First-principles data

Formula  Symmetry  Case  Theory  Remark  Result  expt.
LiCaPtIn intermetallic  Cmc21  -  r2SCAN meta-GGA  -  formation energy -0.73 eV per atom  -
ReAu11Bi6Sb12Te6  P-3  -  r2SCAN meta-GGA  -  shear modulus 21 GPa; Young's modulus 58 GPa  -
zinc indium gallium sulfide (ZnInGaS4)  I-4  -  r2SCAN+rVV10  -  magnetic moment 0.00 μB per atom  -
Zr3InC2Bi  P2/m  (001) surface  r2SCAN meta-GGA  -  work function 4.35 eV  -
CoPd  R-3m  -  r2SCAN meta-GGA  -  density 10.50 g/cm³; energy above competing phases 80 meV/atom; cohesive energy 4.35 eV/atom; states at Fermi level 0.88 per eV per atom  -
Hf6TeO14  P-1  -  r2SCAN meta-GGA  -  shear modulus 83 GPa; Young's modulus 212 GPa  -
Na2Ni3O7  P-1  -  DFT (PBEsol)  -  volume 10.9 Å³ per atom  -
Cu2W2O7  P-1  -  r2SCAN meta-GGA  -  volume 13.5 Å³ per atom  -
lithium barium aluminum nitride (LiBaAl3N4)  P42/m  (100) facet  r2SCAN+rVV10  -  surface energy 1.49 J/m²  -
Cu6Te3S  R3c  -  r2SCAN+rVV10  -  shear modulus 30 GPa; Young's modulus 80 GPa  -
tellurium dioxide  P212121  -  r2SCAN+rVV10  -  magnetic moment 0.00 μB per atom  -
Ta2W4Mo3 intermetallic  P4/nmm  -  r2SCAN meta-GGA  -  formation energy -0.13 eV per atom  -
ordered Mg0.75Zn0.25Te  P-43m  interstitial H  r2SCAN, against HSE06's band edges  -  defect's donor level, below the conduction-band bottom 1.39 eV; defect's acceptor level, above the valence-band top 1.38 eV; defect's deepest level, from the nearer band edge 1.38 eV; formation energy of interstitial H⁺ at the valence-band top 0.63 eV  -
aluminum tungsten oxide (AlWO5)  C2/c  -  r2SCAN+U  -  largest atomic moment 0.74 μB; magnetisation 0.00 T; lead of parallel spins over the best other order -2 meV per magnetic atom  -
Mg3In4Ga intermetallic  I4/mmm  -  r2SCAN meta-GGA  -  bulk modulus 47 GPa  -
palladium niobium sulfide (PdNb7S16)  Pmma  -  r2SCAN+rVV10  the magnetic order is undecided  largest atomic moment 0.42 μB; magnetisation 0.00 T; size of the spin polarisation at Fermi level 0.00 %; lead of parallel spins over the best other order -3 meV per magnetic atom  -
In2CuPt2Zr3Sb(011) surface  Amm2  -  r2SCAN meta-GGA  -  surface energy 1.24 J/m²  -
cesium potassium titanium oxide (Cs3K2Ti8O18)  Pm  -  r2SCAN meta-GGA  -  bulk modulus 45 GPa  -
Al3AsS3  Pmn21  -  r2SCAN+rVV10  -  formation energy -1.03 eV per atom  -
calcium tantalum nitride (CaTaN2)  R-3m  -  r2SCAN+rVV10  -  formation energy -1.51 eV per atom  formation enthalpy -643.7 kJ/mol, or -1.668 eV/atom (powder, high-temperature oxide melt drop solution calorimetry)
ZrSr3Ge2O9  P-3m1  -  r2SCAN meta-GGA  -  shear modulus 116 GPa; Young's modulus 286 GPa  -
iridarsenite (iridium diarsenide)  -  -  r2SCAN+rVV10  -  formation energy -0.57 eV per atom  -
Sc2CsSbTe2(01-12) surface  P-3m1  -  r2SCAN meta-GGA  -  ionization energy 3.81 eV  -
B4AsP3(010) surface  Pmn21  -  r2SCAN+rVV10  -  surface energy 1.65 J/m²  -